- BaBi2O6 in P-31m: PBEsol mean electron effective mass 0.44 m_e
- MAX-phase Ti2AlN, Ti-site Nb, 1 in 16: r²SCAN+SOC (remark: doubtful: it includes the strain energy of another functional's geometry) substitution energy 0.86 eV
- V4MoPt5(110) slab in P4/mmm, 5.7 Å film: vdW-DF-C09 work function 4.55 eV
- Na6AsBi in P-6m2, (11-20) surface, 7.9 Å film: r²SCAN (remark: doubtful: the gap is so narrow that the bands may be crossed or inverted) calculated band gap 0.12 eV
- Ba2BiTaO6 in R-3, Pd substituting for Bi, 1 in 4: LDA (remark: doubtful: it includes the strain energy of another functional's geometry) substitution energy 2.51 eV
- CaMgAsO4F in C2/c, P substituting for O (3-fold site), 4.17% P: r²SCAN net spin moment of the cell 1 μB, largest spin moment on one atom 0.402 μB
- tetragonal hafnia(101) slab, 8.8 Å film: r²SCAN surface energy 1.33 J/m2
- ScAl2CNO in R-3m, Sc-site Lu (next to 6 C), 1 in 6: r²SCAN lattice constant a 3.237 Å, lattice constant c 44.53 Å, mean distance from the doped site to its 6 nearest neighbours 2.405 Å, change in volume per atom 0.935 %
- Rb2LiAlH6(110) slab in Fm-3m, 11.3 Å film: PBEsol ionization energy 4.30 eV
- NbPdGe in P-62m, neutral missing Ge atom (next to 6 Nb and 3 Pd), 27-atom cell: HSE06 density of states within about 0.4 eV of the Fermi level 0.477 states/eV per atom
- Sn2TiO4 in P42/mbc: DD-r²SCANH calculated widest gap near the Fermi level 2.198 eV, calculated gap between filled and empty levels 2.198 eV; vs experimental value: band gap = 1.5 eV (powder, surface photovoltage spectroscopy)
- ordered Mg0.5Zn0.5Te(110) slab in I-42d, 20.0 Å film: HSE06 calculated smallest direct gap 2.849 eV
- W2NCl8 in P-1, N-site C, 1 in 4: r²SCAN+rVV10 substitution energy 2.21 eV
- ZrTiTa2Ge2 in Cmcm: r²SCAN volume 17.9 Å³/atom
- Pb4SnS5(11-20) slab in R-3m, 8.3 Å film: r²SCAN (remark: doubtful: it includes the strain energy of another functional's geometry) surface energy 0.22 J/m2
- In2BAs3 in P3m1, neutral missing B atom (site 2 of 2), 48-atom cell: r²SCAN mean outward shift of the defect site's first shell of neighbours -0.882 Å, largest shift of a host atom 0.882 Å
- Pd2Si (palladium silicide) in P31m: r²SCAN lattice constant a 6.471 Å, lattice constant c 3.501 Å
- Ti2Si3C5 in Imm2, Ge substituting for C (next to 4 Si), 1 in 25: r²SCAN lattice constant a 3.191 Å, lattice constant b 16.29 Å, lattice constant c 4.519 Å, mean distance from the doped site to its 4 nearest neighbours 2.266 Å, change in volume per atom 3.081 %
- AuSn3 in C2: LDA density of states within about 0.4 eV of the Fermi level 0.447 states/eV per atom
- CaZn(101) slab in Pm-3m, 10.2 Å film: HSE06 calculated band gap 0.00 eV
- CaRhAsF in P4/nmm: PBEsol+DMFT largest lasting moment of a d shell in the paramagnet 0.108 μB, largest instantaneous moment of a d shell 1.151 μB
- TlCdAsBr6 in P312: LDA (remark: doubtful: it includes the strain energy of another functional's geometry) formation energy -0.94 eV/atom
- Mg4Ru2AlIn in C2/m: r²SCAN volume 18.4 Å³/atom
- MgY3O in R-3m, Pb substituting for Mg, 1 in 7: LDA density of states within about 0.4 eV of the Fermi level 0.631 states/eV per atom
- Hf2TaSe6 in C2/m: r²SCAN+D3(BJ) calculated band gap 0.00 eV
- Hf2IrSi2 in P4/mbm: PBEsol lowest optical phonon at the zone centre (negative if imaginary) 89.92 cm⁻¹
- La4YSe5 in I4/mmm, Se-site P (next to 6 La), 1 in 25: PBEsol substitution energy 0.49 eV
- W3VS4Te4 in P3m1, Te-site Se (site 2 of 4), 1 in 16: rVV10 substitution energy -0.93 eV
- Fe3Pt2Pd(001) slab in P2/m, 13.0 Å film: mTASK work function 4.28 eV
- Ca2Mg4Zn(0001) slab in R-3m, 22.2 Å film: PBEsol surface energy 0.66 J/m2
- In3GaAl3P7 in R3m, In-site Hg (site 1 of 3), 1 in 9: optB88-vdW (remark: doubtful: it includes the strain energy of another functional's geometry) substitution energy 0.67 eV
- Co2Pt(001) slab in I41/amd, 21.9 Å film: N12 (remark: doubtful: it includes the strain energy of another functional's geometry) surface energy 2.18 J/m2